Calculations on the point defect Pb(Ta) in Ta2NbN3 (tantalum niobium nitride) in P6_3/mmc (substituted fraction x = 1/16) with HSE06 yield a substitution energy of 6.93 eV.

Calculations on the (001) surface of Hf5N4 in I4/m (9.1 Å film) with HSE06 yield a calculated band gap of 0.00 eV.

With r²SCAN+SOC, we obtain for the (101) surface of HgGa2Po4 in I-42m (5.5 Å film) (remark: doubtful: it includes the strain energy of another functional's geometry) a surface energy of 0.29 J/m².

Calculations on an atomically thin sheet of Hf2Se5SnTe in Cm (1-layer) with MACE-MPA-0 (machine-learned potential) (remark: doubtful: it includes the strain energy of another functional's geometry) yield an energy of formation of -0.94 eV per atom.

With r2SCAN, we obtain for the neutral point defect B(i) in Mg4Pt5Cu intermetallic in P4/mmm (40 atoms per supercell) a largest shift of a host atom of 0.349 Å.

Calculations on the neutral point defect C(Ge) (site 3 of 3) in C2Ge5Si7 in C2 (56 atoms per supercell) with RS-DDH yield a calculated widest gap near the Fermi level of 0.878 eV and a calculated gap between filled and empty levels of 0.878 eV.

With PBEsol, we obtain for the (110) face of VIrCoAl intermetallic in F-43m (t_film = 6.2 Å) a surface energy of 2.30 J/m².

Calculations on the (100) face of Ta5Pt intermetallic in C2/m (t_film = 14.4 Å) with SG4 yield a calculated band gap of 0.00 eV.

With PBEsol, we obtain for SrCa7N4H4 in R3m (remark: doubtful) a mean electron mass of 0.73 electron masses.

With LDA, we obtain for Fe2Zr3Si4 in C2/m (remark: doubtful: it includes the strain energy of another functional's geometry) an energy of formation of -0.87 eV per atom.

Calculations on Ca4In3 intermetallic in R-3 with r2SCAN yield a density of states within about 0.4 eV of the Fermi level of 0.474 states/eV per atom.

With r2SCAN, we obtain for TiNi2Ga intermetallic in P4/mmm an energy of formation of -0.42 eV per atom. In experiments on TiNi2Ga (Fm-3m), the formation enthalpy is -170 kJ/mol (give or take 0.023, by high-temperature direct reaction calorimetry).

Calculations on Zr5SnGe2 (zirconium tin germanide) in Fmmm with r²SCAN-L yield a density of states within about 0.4 eV of the Fermi level of 0.972 states/eV per atom.

Calculations on the neutral point defect V(Ni) (site 2 of 2) in Ni6InSn intermetallic in P-6m2 (24 atoms per supercell) with PBEsol yield a density of states within about 0.4 eV of the Fermi level of 1.093 states/eV per atom.

Calculations on Sc5Pd2Au intermetallic in I4/mcm with r2SCAN yield a lattice constant a of 7.258 Å and a lattice constant c of 12.28 Å.

Calculations on the neutral point defect V(Sc) (next to 2 I and 4 S) in a sheet of BrIS2Sc2 (36 atoms per supercell) with r²SCAN+D3(BJ) (remark: doubtful) yield a work function of 6.50 eV.

With PBEsol, we obtain for the (11-20) surface of Cs2NaFeH6 in P-3m1 (12.3 Å film) a largest spin moment on one atom of 1.013 μB.

Calculations on a neutral In-on-Sc antisite (site 3 of 3) in Sc5ZrIn4 in P4/mmm (40-atom cell, from the pure elements) with PET-OMat-S (machine-learned potential) yield a defect formation energy of 0.11 eV.

With PBEsol, we obtain for the point defect Mn(Sc) in ScPtNiSn intermetallic in F-43m (substituted fraction x = 1/8) a density of states within about 0.4 eV of the Fermi level of 0.584 states/eV per atom, a spin polarisation near the Fermi level of 2.06 %, a net spin moment of the cell of 3.681 μB and a largest spin moment on one atom of 3.182 μB.

Calculations on the (010) face of SrRh2B2 (strontium rhodium boride) in Fddd (t_film = 4.7 Å) with r²SCAN+D3(BJ)-ATM yield a work function of 3.76 eV.

Calculations on the (010) surface of SrScAgTe3 in P21/m (8.5 Å film) with AM05 yield an ionization potential of 4.78 eV.

With PET-OMat-S (machine-learned potential), we obtain for MnCr2B4 (manganese chromium boride) in Immm a volume of 8.0 Å³ per atom.

With HSE06, we obtain for the neutral point defect V(Ni) in ScNi4Ga intermetallic in F-43m (pure-element reservoirs, 24-atom supercell) (remark: doubtful: it includes the strain energy of another functional's geometry) a defect formation energy of 1.13 eV.

With PBEsol, we obtain for the (010) face of Pt2Se3TaTe3 in Cm (t_film = 5.8 Å) a density of states within about 0.2 eV of the Fermi level of 0.492 states/eV per atom.

With r2SCAN, we obtain for the point defect Co(Al) in AgCdAlTe3 (silver cadmium aluminum telluride) in Cm (substituted fraction x = 1/6) a substitution energy of 1.69 eV.

With TASK, we obtain for a (11-20)-oriented slab of BeZnS2 (beryllium zinc sulfide) (approx. thickness: 7 Å, orientation: {110} (parent cubic basis), substitution: O for outermost S) an electron affinity of 1.96 eV.

Calculations on Se substituting for Cl in Ag2ZnCl4 in I-4 (12.5% Se) with LDA yield a net spin moment of the cell of 1 μB.

With r²SCAN+SOC, we obtain for As2P2Pd2Sr in Immm a volume of 21.2 Å³ per atom.

Calculations on the (100) face of Ti2Mo2N3 (titanium molybdenum nitride) in I4/mmm (t_film = 8.4 Å) with r2SCAN yield a work function of 3.30 eV.

Calculations on the (0001) face of Mg4PdAu2 intermetallic in R-3m (t_film = 21.9 Å) with LDA (remark: doubtful: it includes the strain energy of another functional's geometry) yield a surface energy of 0.93 J/m².

With r²SCAN+SOC, we obtain for the (100) face of BeCu2Br4 (beryllium copper bromide) in I-42m (t_film = 5.6 Å) an ionization potential of 5.72 eV.

Calculations on Au substituting for Ir (site 1 of 2) in Ru3Ir2 in P-6m2 (6.25% Au) with r2SCAN yield a density of states within about 0.4 eV of the Fermi level of 0.884 states/eV per atom.